Computed values

r2SCAN+rVV10 gives SiSe₂ (space group P4₂/nmc) a net moment of 0.00 μB/atom.

r2SCAN gives Zr4C3 (space group I41/acd) a density of 6.33 g/cm³, an energy above competing phases of -5 meV/atom, a cohesive energy of 7.45 eV/atom and a states at Fermi level of 0.36 per eV per atom.

In experiments on FeF3 (Fd-3m), the ordered moment is 3.32 μB (for Fe, by neutron scattering). In experiments on FeF3 (R-3c), the saturation magnetisation is 0.004 T (300 K). r2SCAN+U gives FeF₃ (space group Pmmn) a largest atomic moment of 3.88 μB, a magnetisation of 0.00 T and a lead of parallel spins over the best other order of -87 meV per magnetic atom.

r2SCAN+rVV10 predicts that GaZrSbSe₅ (space group C2/m) (non-spin-polarized) has an energy of formation of -0.77 eV/atom.

r2SCAN+U+rVV10 gives Ni₂ZrRuCl₁₂ (space group Pc) a density of 3.30 g/cm³, an energy above competing phases of 14 meV/atom and a states at Fermi level of 0.10 per eV per atom.

r2SCAN+rVV10 predicts that Ni₂Sb₂Te₅ (space group P-3m1) has a volume of 25.4 Å³/atom.

r2SCAN+U predicts that Cs3Fe3(BO3)4 (space group P-43m) (remark: the magnetic order is undecided) has a net moment of 0.23 μB/atom.

r2SCAN gives Fe₇Ta₃O₁₈ (space group P312) an energy above competing phases of 76 meV/atom.